First-principles data

PET-MAD-S 1.6 (machine-learned potential) predicts that Mo$_{2}$B (dimolybdenum boride) in P$\bar{3}$1m has a formation enthalpy of -0.19 eV atom⁻¹. In the lab, Mo2B (I4/mcm) shows a formation enthalpy of -25.5 kcal/mol, or -0.369 eV/atom (298 K). r2SCAN-L gives KHS (potassium sulfhydrate) in Cmcm a volume per atom of 22.2 Å3/atom. TM predicts that InLa$_{2}$Te in P4/mmm has a DOS within ~0.2 eV of E$_{F}$ of 0.779 states/eV per atom and a Fermi velocity averaged over the Fermi surface of 3.478 10⁵ m/s. DD-r2SCANH gives CuGdO$_{2}$ in P6$_{3}$/mmc a computed energy band gap of 4.19 eV. PET-OMAD-S (machine-learned potential) gives SnAg$_{3}$NaSe$_{4}$ in P$\bar{4}$3m a volume per atom of 28.7 Å3/atom. PET-OMat-S (machine-learned potential) gives Al$_{3}$ZnTi$_{2}$ in R$\bar{3}$m an elastic stiffness c44 of 84.05 GPa, a Voigt-Reuss-Hill Poisson ratio ν$_{VRH}$ of 0.195, a longitudinal sound velocity v$_{l}$ (polycrystalline) of 7.258 km s⁻¹, a transverse elastic wave velocity in the polycrystal of 4.469 km s⁻¹ and a Θ$_{D}$ (elastic) of 584.8 K. GGA-PBEsol gives Ba$_{3}$SiSe$_{5}$ in I4/mcm a m$_{h}$* (harmonic average over directions) of 0.500 mₑ, a Hill shear modulus of 22.14 GPa, an aggregate Young's modulus Y (VRH) of 55.68 GPa, an elastic stiffness c11 of 56.06 GPa and an elastic stiffness c12 of 22.68 GPa. DFT-LDA predicts that W$_{2}$ScSi$_{2}$ in P4/mbm has a volume per atom of 14.9 Å3/atom. HSE06 hybrid DFT predicts that PdFeRe in P3m1 (fixed ReFeNi cell) has a computed energy band gap of 0.00 eV. SCAN+rVV10 predicts that Ba$_{2}$GeO$_{4}$ (dibarium germanate) in Fddd has a m$_{h}$* (harmonic average over directions) of 2.023 mₑ. rVV10 gives MoTiS$_{2}$Te$_{2}$ in P3m1 a volume per atom of 23.1 Å3/atom. r2SCAN meta-GGA gives Y2Rh6BC in Fm-3m a softest optical mode frequency at q = 0 (negative if unstable) of 101.7 cm-1. optB88-vdW gives Ga$_{2}$In$_{3}$N$_{4}$As in R3m (+0.75% uniaxial strain parallel to [0001]) a computed energy band gap of 0.00 eV. r2SCAN+SOC predicts that ZnPt$_{2}$Rh in Cmmm has a DOS within ~0.2 eV of E$_{F}$ of 0.740 states/eV per atom and a Fermi velocity averaged over the Fermi surface of 5.002 10⁵ m/s. GGA-PBEsol predicts that B$_{4}$PAs$_{2}$Sb in R3m (-0.5% biaxial strain parallel to (11$\bar{2}$0)) has an energy difference ΔE with respect to the unstrained lattice of 0.758 meV per atom and a half-trace of the in-plane stress tensor (compression negative) of -1.739 GPa. HSE06+D3(BJ) predicts that PtSnS$_{2}$Te$_{2}$ in P2/m has a softest optical mode frequency at q = 0 (negative if unstable) of 83.65 cm-1. DFT-LDA predicts that PbO$_{2}$ (plumbic oxide) in I4$_{1}$/amd has a volume per atom of 15.1 Å3/atom. In the lab, PbO2 (P42/mnm) shows a volume of 13.88 Å³/atom (diffraction). r2SCAN meta-GGA predicts that Al$_{2}$ZrSi in Cmcm has a lattice parameter a of 3.796 angstrom, a length of lattice vector b of 9.454 angstrom, a unit cell dimension c of 7.420 angstrom, a D$_{calc}$ of 4.322 g/cm³ and an average nearest-neighbour interatomic distance of 2.609 angstrom. HSE06 hybrid DFT gives PbSiCSn in R3m a formation enthalpy of 0.70 eV atom⁻¹. r2SCAN meta-GGA gives Ta2VSi2C5 in P3m1 a D$_{calc}$ of 7.340 g/cm³, an average nearest-neighbour interatomic distance of 1.956 angstrom, a lattice parameter a of 3.189 angstrom, a unit cell dimension c of 13.59 angstrom and an avg. NN distance at the V site (4 neighbors) of 1.955 angstrom. PET-OMat-S (machine-learned potential) gives Rh2AgIn in P4/mmm (remark: without LO-TO splitting) a highest Γ-point phonon frequency of 186 cm-1. DFT-LDA predicts that K6O2Te in P-31m has a volume per atom of 31.5 Å3/atom. r2SCAN meta-GGA predicts that AuBaAs in P$\bar{6}$m2 has a volume per atom of 27.6 Å3/atom. GGA-PBEsol gives Cr$_{4}$TaTi in F$\bar{4}$3m a volume per atom of 13.2 Å3/atom. r2SCAN meta-GGA gives AgLa$_{3}$N$_{3}$ in P4/mmm a volume per atom of 18.6 Å3/atom. mBEEF predicts that TaBa$_{2}$RbO$_{5}$ in Immm (remark: doubtful) has a m$_{h}$* (harmonic average over directions) of 4.095 mₑ. HSE06 hybrid DFT gives zircon-type ScVO4 in I41/amd (at 8 GPa) (remark: without LO-TO splitting) a highest Γ-point phonon frequency of 1004 cm-1. When ScVO4 (I41/amd) at ambient pressure is measured, the highest zone-centre phonon is 914.2 cm⁻¹ (powder, Raman). rigid-ion Morse (force field) gives Al$_{2}$O$_{3}$ (aluminum(III) oxide) in P6$_{3}$/mmc (pressurized to 12 GPa) a volume per atom of 8.4 Å3/atom. In the lab, Al2O3 (R-3c) at ambient pressure shows a volume of 8.47 Å³/atom (300 K, diffraction). HSE06 hybrid DFT gives Zn$_{4}$Pt$_{3}$Pd in P4/mmm (fixed PdAu$_{3}$Zn$_{4}$ cell) a softest optical mode frequency at q = 0 (negative if unstable) of 50.39 cm-1. GGA-PBEsol predicts that ordered Ba$_{0.25}$Sr$_{0.25}$Ca$_{0.5}$AuZn in C2/m has a volume per atom of 23.1 Å3/atom. GGA-PBEsol predicts that Cd$_{2}$Cs$_{2}$SPo$_{2}$ in C2/m (+3% uniaxial strain parallel to [001]) has a softest optical mode frequency at q = 0 (negative if unstable) of 29.15 cm-1. DFT-LDA predicts that Ta3B2 in P4/mbm has a volume per atom of 12.1 Å3/atom.